formula & space group & system & expt. & method & remark & theoretical E$_g$ [eV] \\
\hline
CsRbMg$_2$Cl$_6$ & P$\bar{6}$m2 & - & - & HSE06@PBE & - & 6.32 \\
Si-XII & - & - & Si (crystalline, Fd-3m): band gap = 1.1 eV & PW91 & - & 0.00 \\
LiAlH$_4$ & P$\bar{4}$3m & - & - & PBE & - & 4.00 \\
WRuIr$_2$O$_8$ & Pmmm & -4.5% biaxial strain in the (001) plane, other dimensions held & - & PBE & - & 0.00 \\
MgY$_4$ScOs$_2$ & R$\bar{3}$m & - & - & SCAN & - & 0.00 \\
InPS$_4$ & I$\bar{4}$ & -1.5% biaxial strain in the (100) plane & unstrained InPS4 (I-4): band gap = 3.44 eV & LDA & - & 2.13 \\
TiIr$_2$NiSi$_4$ & Pm & +3.38% shear strain between [100] and [010] & - & PBE & - & 0.00 \\
TiCl$_4$ & P2/c & - & - & r²SCAN & - & 2.69 \\
Sb$_2$SeTe$_2$ & - & 2D form, +0.5% uniaxial strain along a shortest lattice vector & - & GLLB-SC & - & 1.46 \\
InAlN$_2$ & P3m1 & - & Al0.5In0.5N (alloy, wurtzite, P63mc): optical gap = 2.56 eV (film, sputtered on sapphire, degenerate n-type 10^20-10^21 cm-3, Burstein-Moss shifted) & PBEsol & - & 0.57 \\
MgPbZn$_2$Te$_4$ & P$\bar{4}$m2 & on the lattice of MgCdZn2Te4 & - & r²SCAN & - & 1.11 \\
In$_2$AlPAs$_2$ & Cm & at 8 GPa & - & GW (G0W0@PBEsol) & - & 1.76 \\
Bi$_2$InSb$_3$S$_9$ & - & 2D form & - & PBE+D3(BJ) & - & 0.92 \\
VGaP & P$\bar{6}$2m & on the lattice of TaGaP & - & PBEsol & - & 0.00 \\
TiWNi$_2$ & P4/mmm & - & - & PBE & - & 0.00 \\
Ge$_2$SSe & R$\bar{3}$m & at 0.5 GPa & Ge2SSe (alloy, Pnma) at ambient pressure: band gap = 1.38 eV (polarised absorption and photoreflectance) & HSE06@PBE & doubtful: the step to a band edge, which was taken from another method's bands, may not hold here & 0.00 \\
4H-ZnS & - & +0.8% biaxial strain in the (0001) plane & unstrained ZnS (4H, P63mc): band gap = 3.85 eV & PBEsol & - & 2.08 \\
h-BN & P63/mmc & -3% biaxial strain in the (0001) plane & unstrained BN (hexagonal, P63/mmc): band gap = 6.4 eV (approximate) & PBEsol & - & 3.70 \\
LiHP$_2$O$_6$ & R32 & - & - & PBE+D3 & - & 2.81 \\
rhombohedral BiAlO$_3$ & - & -0.75% biaxial strain in the (0001) plane & - & HSE06@PBE & - & 4.07 \\
ZrSnO$_4$ & P$\bar{3}$m1 & -1.5% biaxial strain in the (0001) plane & - & SCAN & - & 2.93 \\
InAlSb$_2$ & P$\bar{4}$m2 & -0.5% uniaxial strain along [100] & - & PBEsol & - & 0.47 \\
Al$_8$P$_7$As & Cm & on the lattice of Ga8P7As & - & PBEsol & - & 0.38 \\
Pd3AlPb2Br2 & Imm2 & - & - & optB88-vdW & - & 0.00 \\
Nb$_3$W$_4$ & Cm & +4.5% shear strain between [010] and [001] & - & optB88-vdW & - & 0.00 \\
Ba2MnS3 & P-6 & on the lattice of Ba2CuS3 & - & PBE & - & 0.00 \\
monoclinic HfO2 & P21/c & +1% biaxial strain in the (010) plane & unstrained HfO2 (monoclinic, P21/c): band gap = 5.7 eV & GW (G0W0@PBE) & - & 5.63 \\
BiRuAl$_2$O$_6$ & R3 & on the lattice of BiRuFe2O6 & - & PBE & - & 0.00 \\
SrHCl & P4/nmm & - & - & r²SCAN & - & 4.52 \\
CoF2 & P42/mnm & - & - & r2SCANh & - & 3.69 \\
ZnTeO4 & F-43m & - & - & HSE06@PBE & - & 3.59 \\
GeWO$_5$ & Pm & - & - & PBE0 & - & 3.06 \\